DFT results

orthorhombic Ta-V-Ga compound TaVGa2 (space group Amm2) by MS-PBEl => V/N 15 Å3/atom
trigonal LaLu2NO2 (space group P-3m1) by r²SCAN => V/N 14 Å3/atom
monoclinic copper gold fluoride CuAuF4 (space group C2/m) by rVV10 => V/N 14 Å3/atom
Zn6Se5S (space group P31m) by r²SCAN+D3(BJ) => V/N 22 Å3/atom
orthorhombic indium gallium aluminum phosphide In2GaAlP4 (space group Amm2) by LDA => V/N 22 Å3/atom
tetragonal Sr-Ag-Pt-Sn compound SrAgPt2Sn (space group I-4m2) by LDA => V/N 21 Å3/atom
CuAu-ordered CuInS2 (space group P-4m2), (100) biaxial strain, ε = +2% by TPSSh => V/N 22 Å3/atom [measured: unstrained CuInS2 (I-42d): volume = 21.04 Å³/atom (diffraction)]
SnGe (space group P3m1) by r²SCAN => V/N 29 Å3/atom
cubic Ni-In compound NiIn2 (space group Fm-3m), (001) biaxial strain, ε = +1% by SevenNet-l3i5 (machine-learned potential) => V/N 20 Å3/atom
rhombohedral InGa4P2As3 (space group R3m), P = 2 GPa by PET-OMAD-S (machine-learned potential) => V/N 22 Å3/atom
rhombohedral GeP (space group R3m) by r²SCAN+rVV10 => V/N 22 Å3/atom [measured: GeP (C2/m): volume = 20.75 Å³/atom (90 K, diffraction)]
Co3PdN (space group Pm-3m) by r²SCAN => V/N 11 Å3/atom
hexagonal SiGe (space group P-6m2) by SCAN+rVV10 => V/N 21 Å3/atom
alpha-TiPt, (001) biaxial strain, ε = -1% by r²SCAN => V/N 15 Å3/atom [measured: unstrained TiPt (Pm-3m): volume = 16.26 Å³/atom (diffraction)]
CuAgB2O4 (space group C2) by vdW-DF3-opt2 => V/N 12 Å3/atom
orthorhombic InAl3P2SbAs (space group Amm2), P = 6 GPa by PBEsol => V/N 22 Å3/atom
hexagonal Zr-Ni-Cu compound ZrNi2Cu3 (space group P6/mmm) by PBEsol => V/N 13 Å3/atom
orthorhombic Zr-Ag-Al-In compound Zr6Ag3Al2In (space group Cmmm) by PET-MAD-S 1.6 (machine-learned potential) => V/N 20 Å3/atom
orthorhombic rubidium telluride RbTe (space group Pbam) by PET-OMAD-S (machine-learned potential) => V/N 38 Å3/atom
tetragonal Al-Cu-Ir compound Al4CuIr (space group I422) by PET-OMAD-S (machine-learned potential) => V/N 15 Å3/atom
monoclinic Ge3Pb3C2 (space group Cm) by HSE06 => V/N 22 Å3/atom
tetragonal iron aluminum silicide Fe5Al4Si (space group P4/mmm), (110) biaxial strain, ε = +3% by HSE06 (remark: doubtful: the cell isn't fully relaxed) => V/N 12 Å3/atom
BaAu2Sb2 (space group P21/m) by PET-OMat-S (machine-learned potential) => V/N 27 Å3/atom
As2SSe2 (space group R-3m), +3% biaxial strain in the (0001) plane by CHGNet 0.3.0+D3(BJ) (machine-learned potential) => V/N 22 Å3/atom
orthorhombic calcium scandium selenide Ca2ScSe3 (space group Immm) by PET-OMAD-S (machine-learned potential) => V/N 23 Å3/atom
orthorhombic YSeI (space group Pmmn), (001) biaxial strain, ε = -1% by sX-LDA => V/N 34 Å3/atom
trigonal Sn4Pb2SeTe5 (space group P3m1) by PET-OMat-S (machine-learned potential) => V/N 33 Å3/atom
orthorhombic barium titanium nitride BaTi2N3 (space group Immm) by r²SCAN+SOC => V/N 13 Å3/atom
tetragonal copper tin antimonide Cu4SnSb (space group P4/mmm) by r²SCAN => V/N 16 Å3/atom
cubic hafnium titanium rhodium arsenide Hf3TiRh4As4 (space group P-43m) by rSCAN => V/N 18 Å3/atom
monoclinic indium bismuth sulfide InBiS (space group C2/m) by rVV10 => V/N 31 Å3/atom
orthorhombic Ge2As2O (space group Cmc2_1) by HSE06 => V/N 22 Å3/atom